SrCaTi2O6 (Fm-3m); r2SCAN; a-axis length 7.761 Å; theoretical density 4.539 g/cm3; average nearest-neighbor distance ⟨dNN⟩ 2.101 Å
wurtzite cuprous iodide (P6_3mc); r2SCAN0; computed Eg^dir 3.613 eV; vs measured: CuI (sphalerite, F-43m): band gap = 2.95 eV (298 K, direct)
Ga2S2Se (P-3m1), under an applied pressure of 1.5 GPa; r2SCAN; computed E_gap 0.00 eV
NaCl-type scandium monoantimonide; PBEsol; heat of formation -1.00 eV per atom; vs measured: formation enthalpy = -224 kJ/mol (298 K, direct synthesis calorimetry)